- TiVO4 [Pmn21]: r2SCAN+U enthalpy of formation -2.9 eV per atom
- trigonal CaAlSiH [P3m1]: r2SCAN meta-GGA enthalpy of formation -0.5 eV per atom
- Sr2SmCu2NbO8 [I4/mcm]: r2SCAN meta-GGA enthalpy of formation -2.6 eV per atom
- rhombohedral RbLaSe2 [R-3m]: r2SCAN+rVV10 enthalpy of formation -2.1 eV per atom
- AgAlGeTe4 [I-4]: r2SCAN+rVV10 enthalpy of formation -0.3 eV per atom
- triclinic Y6PdBr10 [P-1]: r2SCAN+rVV10 enthalpy of formation -1.8 eV per atom
- hexagonal Ag2P3O9 [P63/mcm]: r2SCAN meta-GGA enthalpy of formation -1.8 eV per atom
- CaFeOS [P63mc]: r2SCAN meta-GGA enthalpy of formation -1.9 eV per atom
- trigonal Ti2V4O9 [P-3c1]: r2SCAN+U enthalpy of formation -2.8 eV per atom
- orthorhombic bismuth selenide iodide [Pnma]: r2SCAN+rVV10 enthalpy of formation -0.5 eV per atom [observed: formation enthalpy -102.7 kJ/mol, or -0.3548 eV/atom (powder, 298 K, EMF of concentration cells)]
- Ag3VSe4 [P-43m]: r2SCAN+rVV10 enthalpy of formation -0.3 eV per atom
- rhombohedral AuAlS2 [R-3m]: r2SCAN meta-GGA enthalpy of formation -0.9 eV per atom
- orthorhombic AgScZrS4 [Imma]: r2SCAN meta-GGA enthalpy of formation -1.6 eV per atom
- tetragonal YbBi2O4I [P4/mmm]: r2SCAN meta-GGA enthalpy of formation -2.0 eV per atom
- orthorhombic Ba4InO2 [Ima2]: r2SCAN+rVV10 enthalpy of formation -1.8 eV per atom
- trogtalite (cobalt diselenide): r2SCAN meta-GGA enthalpy of formation -0.3 eV per atom [observed: formation enthalpy -92.5 kJ/mol (298.15 K, from cell measurements at 343 to 431 K, electrochemical cell)]